DFT results

Q: What does PET-OMat-S (machine-learned potential) give for BaInP (Pnma)?
A: The mean atomic volume is 31.1 Å^3/atom.

Task: estimate the r²SCAN result for Ba2LaO6Ru (No. 225) (remark: not the ground state).
Answer: mean atomic volume 15.8 Å^3/atom
Experiment gives Ba2LaO6Ru (P-1) a volume of 15.59 Å³/atom (diffraction).

Task: estimate the r²SCAN result for AuCuGe$_{4}$P$_{4}$ (P2/c).
Answer: mean atomic volume 18.7 Å^3/atom

Q: What does GGA-PBEsol give for zinc blende Si$_{0.5}$Ge$_{0.5}$ (F$\bar{4}$3m)?
A: The mean atomic volume is 21.4 Å^3/atom.

Task: estimate the PET-MAD-S 1.6 (machine-learned potential) result for ScPd$_{2}$Ga (P6$_{3}$/mmc).
Answer: mean atomic volume 16.9 Å^3/atom
As measured, ScPd2Ga (Fm-3m) has a volume of 15.97 Å³/atom (diffraction).

Q: What does GGA-PBEsol give for AuAg (P-3m1)?
A: The mean atomic volume is 16.8 Å^3/atom.

Task: estimate the HSE06 result for niobium carbide (P$\bar{6}$m2).
Answer: mean atomic volume 11.4 Å^3/atom
When NbC (Fm-3m) is measured, the volume is 11.16 Å³/atom (diffraction).

Task: estimate the HSE06 result for rubidium triiodide (Pnma).
Answer: mean atomic volume 47.7 Å^3/atom

Q: What does r²SCAN give for Cs$_{2}$ZnSi (Cmcm)?
A: The mean atomic volume is 38.1 Å^3/atom.

Q: What does SevenNet-l3i5 (machine-learned potential) give for A15 V$_{3}$Sn?
A: The mean atomic volume is 15.3 Å^3/atom.
When it is measured, the volume is 15.44 Å³/atom (diffraction).

Task: estimate the LDA result for 1T-hafnium diselenide (P$\bar{3}$m1).
Answer: mean atomic volume 22.9 Å^3/atom

Q: What does HSE06 give for iridium diphosphide (P2$_{1}$/c)?
A: The mean atomic volume is 15.0 Å^3/atom.

Q: What does PET-OMat-S (machine-learned potential) give for Pt$_{2}$Pd$_{3}$Cu (P4/mmm)?
A: The mean atomic volume is 14.8 Å^3/atom.

Task: estimate the HSE06+D3 result for NaCN$_{4}$H$_{3}$O (Pmma).
Answer: mean atomic volume 10.2 Å^3/atom
Measurements on it find a volume of 10.64 Å³/atom (diffraction).

Task: estimate the SevenNet-0 (machine-learned potential) result for Ge3Se5O (P1).
Answer: mean atomic volume 26.7 Å^3/atom

Task: estimate the PET-OMAD-S (machine-learned potential) result for Sc8Pt4Cu2ZnCd (P2/m).
Answer: mean atomic volume 17.4 Å^3/atom